First-principles data

| crystal | symmetry | case | theory | average volume per atom [Å3/atom] | experimental value |
|---|---|---|---|---|---|
| S<sub>2</sub>Zr | Pca2<sub>1</sub> | - | r2SCAN | 20.2 | - |
| AlO<sub>3</sub>Sc | Pm-3m | - | revPBE | 9.9 | AlO3Sc (Pnma): volume = 9.30 Å³/atom (293 K, diffraction) |
| Mo3SnS4Se4 | Pmm2 | - | PBE+D3(BJ) | 19.9 | - |
| CoNiRuSi<sub>6</sub> | P3m1 | at 1.5 GPa | MACE-MPA-0 (machine-learned potential) | 13.7 | - |
| Al3Ga2P3Sb2 | R3m | - | PBE | 24.3 | - |
| Ga5InN6 | P3m1 | -1% biaxial strain in the (0001) plane | GFN1-xTB (tight binding) | 13.4 | - |
| PdPtSe<sub>4</sub> | P2<sub>1</sub>/c | -1% biaxial strain in the (010) plane | PBEsol | 21.5 | - |
| InN<sub>2</sub>Sc | C2/m | - | PET-OMat-S (machine-learned potential) | 12.3 | - |